{"compound": "RuSiO5", "space_group": "P21", "method": "r²SCAN+rVV10", "site magnetic moment (max.) [Bohr magnetons]": 1.08, "magnetization [T]": 0.00, "abs((N_↑ − N_↓)/(N_↑ + N_↓)) at E_F [%]": 0.00, "energy of the lowest non-ferromagnetic order relative to the ferromagnetic state [meV per magnetic atom]": -198}
{"compound": "Mn3Al10", "space_group": "P63/mmc", "method": "r²SCAN", "site magnetic moment (max.) [Bohr magnetons]": 2.35, "magnetization [T]": 0.00, "abs((N_↑ − N_↓)/(N_↑ + N_↓)) at E_F [%]": 0.00, "energy of the lowest non-ferromagnetic order relative to the ferromagnetic state [meV per magnetic atom]": -35}
{"compound": "LaF", "space_group": "P-3m1", "method": "r²SCAN", "site magnetic moment (max.) [Bohr magnetons]": 0.26, "magnetization [T]": 0.00, "energy of the lowest non-ferromagnetic order relative to the ferromagnetic state [meV per magnetic atom]": -74}
{"compound": "Mn2CrSbS6", "space_group": "Cm", "method": "r²SCAN+rVV10", "remark": "the magnetic order is undecided", "site magnetic moment (max.) [Bohr magnetons]": 3.70, "magnetization [T]": 0.00, "abs((N_↑ − N_↓)/(N_↑ + N_↓)) at E_F [%]": 0.00, "energy of the lowest non-ferromagnetic order relative to the ferromagnetic state [meV per magnetic atom]": -3}
{"compound": "La4NiTi2N7", "space_group": "P42/mmc", "method": "r²SCAN", "remark": "the magnetic order is undecided", "site magnetic moment (max.) [Bohr magnetons]": 0.70, "magnetization [T]": 0.05, "abs((N_↑ − N_↓)/(N_↑ + N_↓)) at E_F [%]": 98, "energy of the lowest non-ferromagnetic order relative to the ferromagnetic state [meV per magnetic atom]": 0.0}
{"compound": "Gd2SnO5", "space_group": "P212121", "method": "r²SCAN+rVV10", "remark": "the magnetic order is undecided", "site magnetic moment (max.) [Bohr magnetons]": 6.85, "magnetization [T]": 0.00, "energy of the lowest non-ferromagnetic order relative to the ferromagnetic state [meV per magnetic atom]": -2}
{"compound": "Y2Cr3S12", "space_group": "P-1", "method": "r²SCAN", "site magnetic moment (max.) [Bohr magnetons]": 2.75, "magnetization [T]": 0.00, "energy of the lowest non-ferromagnetic order relative to the ferromagnetic state [meV per magnetic atom]": -15}
{"compound": "BiFe2SbO8", "space_group": "P2", "method": "r²SCAN+U", "site magnetic moment (max.) [Bohr magnetons]": 4.01, "magnetization [T]": 0.00, "energy of the lowest non-ferromagnetic order relative to the ferromagnetic state [meV per magnetic atom]": -42.2}
{"compound": "NaCu2ScF8", "space_group": "C2/m", "method": "r²SCAN+U", "remark": "the magnetic order is undecided", "site magnetic moment (max.) [Bohr magnetons]": 0.82, "magnetization [T]": 0.00, "energy of the lowest non-ferromagnetic order relative to the ferromagnetic state [meV per magnetic atom]": 0.0}
{"compound": "Mn22CoB6", "space_group": "C2", "method": "r²SCAN", "remark": "the magnetic order is undecided", "site magnetic moment (max.) [Bohr magnetons]": 3.50, "magnetization [T]": 0.00, "abs((N_↑ − N_↓)/(N_↑ + N_↓)) at E_F [%]": 0.00}
{"compound": "Mn2VS4", "space_group": "P-1", "method": "r²SCAN+rVV10", "site magnetic moment (max.) [Bohr magnetons]": 3.63, "magnetization [T]": 0.00, "abs((N_↑ − N_↓)/(N_↑ + N_↓)) at E_F [%]": 0.00, "energy of the lowest non-ferromagnetic order relative to the ferromagnetic state [meV per magnetic atom]": -40}
{"compound": "Sc2MoO5", "space_group": "C2/c", "method": "r²SCAN", "site magnetic moment (max.) [Bohr magnetons]": 1.09, "magnetization [T]": 0.00, "energy of the lowest non-ferromagnetic order relative to the ferromagnetic state [meV per magnetic atom]": -1}
{"compound": "Ga2SnVO4", "space_group": "P-1", "method": "r²SCAN+U+rVV10", "site magnetic moment (max.) [Bohr magnetons]": 1.92, "magnetization [T]": 0.00, "abs((N_↑ − N_↓)/(N_↑ + N_↓)) at E_F [%]": 0.00, "energy of the lowest non-ferromagnetic order relative to the ferromagnetic state [meV per magnetic atom]": -82}
{"compound": "BaNi2TiO6", "space_group": "C2/m", "method": "r²SCAN+U", "site magnetic moment (max.) [Bohr magnetons]": 1.66, "magnetization [T]": 0.07, "abs((N_↑ − N_↓)/(N_↑ + N_↓)) at E_F [%]": 96, "energy of the lowest non-ferromagnetic order relative to the ferromagnetic state [meV per magnetic atom]": -43}
{"compound": "TaVSbTe6", "space_group": "P-31c", "method": "r²SCAN+rVV10", "site magnetic moment (max.) [Bohr magnetons]": 1.78, "magnetization [T]": 0.00, "abs((N_↑ − N_↓)/(N_↑ + N_↓)) at E_F [%]": 0.00, "energy of the lowest non-ferromagnetic order relative to the ferromagnetic state [meV per magnetic atom]": -23}
{"compound": "NiAl2O3(O2)", "space_group": "P21/c", "method": "r²SCAN+U", "site magnetic moment (max.) [Bohr magnetons]": 1.67, "magnetization [T]": 0.00, "energy of the lowest non-ferromagnetic order relative to the ferromagnetic state [meV per magnetic atom]": -17}
{"compound": "NaFe6P4", "space_group": "P-6m2", "method": "r²SCAN", "remark": "the magnetic order is undecided", "site magnetic moment (max.) [Bohr magnetons]": 2.53, "magnetization [T]": 0.01, "abs((N_↑ − N_↓)/(N_↑ + N_↓)) at E_F [%]": 1, "energy of the lowest non-ferromagnetic order relative to the ferromagnetic state [meV per magnetic atom]": -48.8}
{"compound": "Nb7Sb8Te6", "space_group": "Im-3m", "method": "r²SCAN", "remark": "the magnetic order is undecided", "site magnetic moment (max.) [Bohr magnetons]": 0.21, "magnetization [T]": 0.01, "abs((N_↑ − N_↓)/(N_↑ + N_↓)) at E_F [%]": 14, "energy of the lowest non-ferromagnetic order relative to the ferromagnetic state [meV per magnetic atom]": 3}
{"compound": "Mn2IrAl", "space_group": "Pmmn", "method": "r²SCAN", "site magnetic moment (max.) [Bohr magnetons]": 3.63, "magnetization [T]": 0.00, "abs((N_↑ − N_↓)/(N_↑ + N_↓)) at E_F [%]": 0.00, "energy of the lowest non-ferromagnetic order relative to the ferromagnetic state [meV per magnetic atom]": -186}
{"compound": "Fe4CoPd3", "space_group": "Im-3m", "method": "r²SCAN", "site magnetic moment (max.) [Bohr magnetons]": 3.31, "magnetization [T]": 1.71, "abs((N_↑ − N_↓)/(N_↑ + N_↓)) at E_F [%]": 71, "energy of the lowest non-ferromagnetic order relative to the ferromagnetic state [meV per magnetic atom]": 59}
{"compound": "FeO", "space_group": "P42/mmc", "method": "r²SCANh", "site magnetic moment (max.) [Bohr magnetons]": 3.39, "magnetization [T]": 0.00, "energy of the lowest non-ferromagnetic order relative to the ferromagnetic state [meV per magnetic atom]": -94, "experimental value": "FeO (Fm-3m): ordered moment = 4.03 μB (for Fe, for the composition Fe₀.₉₉O, at 8 K, by neutron diffraction, on a powder)"}
{"compound": "YNiHfN3", "space_group": "C2/m", "method": "r²SCAN", "site magnetic moment (max.) [Bohr magnetons]": 1.10, "magnetization [T]": 0.29, "abs((N_↑ − N_↓)/(N_↑ + N_↓)) at E_F [%]": 41}
{"compound": "ScMgCrH6", "space_group": "F-43m", "method": "r²SCAN", "site magnetic moment (max.) [Bohr magnetons]": 0.71, "magnetization [T]": 0.17, "abs((N_↑ − N_↓)/(N_↑ + N_↓)) at E_F [%]": 100, "energy of the lowest non-ferromagnetic order relative to the ferromagnetic state [meV per magnetic atom]": 17}
{"compound": "Hf2TiO5", "space_group": "Pca21", "method": "r²SCAN+U", "site magnetic moment (max.) [Bohr magnetons]": 0.65, "magnetization [T]": 0.00, "energy of the lowest non-ferromagnetic order relative to the ferromagnetic state [meV per magnetic atom]": -21.1}
{"compound": "Mn4Co", "space_group": "R-3m", "method": "r²SCAN", "site magnetic moment (max.) [Bohr magnetons]": 3.56, "magnetization [T]": 0.00, "abs((N_↑ − N_↓)/(N_↑ + N_↓)) at E_F [%]": 0.00, "energy of the lowest non-ferromagnetic order relative to the ferromagnetic state [meV per magnetic atom]": -187}
{"compound": "CeCo4Al", "space_group": "Cmmm", "method": "r²SCAN", "remark": "the magnetic order is undecided", "site magnetic moment (max.) [Bohr magnetons]": 1.76, "magnetization [T]": 0.00, "abs((N_↑ − N_↓)/(N_↑ + N_↓)) at E_F [%]": 0.00, "experimental value": "CeCo4Al (alloy, P6/mmm): saturation moment per atom = 0.3333 μB (4 K, magnetisation to 9 T)"}
{"compound": "CrIr2O7", "space_group": "C2/c", "method": "r²SCAN+rVV10", "site magnetic moment (max.) [Bohr magnetons]": 1.96, "magnetization [T]": 0.24, "abs((N_↑ − N_↓)/(N_↑ + N_↓)) at E_F [%]": 34, "energy of the lowest non-ferromagnetic order relative to the ferromagnetic state [meV per magnetic atom]": 31}
{"compound": "Ru2WO7", "space_group": "P21", "method": "r²SCAN+rVV10", "site magnetic moment (max.) [Bohr magnetons]": 1.02, "magnetization [T]": 0.00, "abs((N_↑ − N_↓)/(N_↑ + N_↓)) at E_F [%]": 0.00}
{"compound": "MgNiRuO4", "space_group": "Imma", "method": "r²SCAN+U", "site magnetic moment (max.) [Bohr magnetons]": 1.65, "magnetization [T]": 0.00, "energy of the lowest non-ferromagnetic order relative to the ferromagnetic state [meV per magnetic atom]": -47}
{"compound": "HgNi5O6", "space_group": "R-3m", "method": "r²SCAN+U", "site magnetic moment (max.) [Bohr magnetons]": 1.67, "magnetization [T]": 0.00, "energy of the lowest non-ferromagnetic order relative to the ferromagnetic state [meV per magnetic atom]": -84}
{"compound": "CsEu2F7", "space_group": "Fd-3m", "method": "r²SCAN+rVV10", "remark": "the magnetic order is undecided", "site magnetic moment (max.) [Bohr magnetons]": 5.92, "magnetization [T]": 0.00, "energy of the lowest non-ferromagnetic order relative to the ferromagnetic state [meV per magnetic atom]": -1}
{"compound": "LaRuH6", "space_group": "P2/c", "method": "r²SCAN", "site magnetic moment (max.) [Bohr magnetons]": 0.18, "magnetization [T]": 0.00, "abs((N_↑ − N_↓)/(N_↑ + N_↓)) at E_F [%]": 0.00}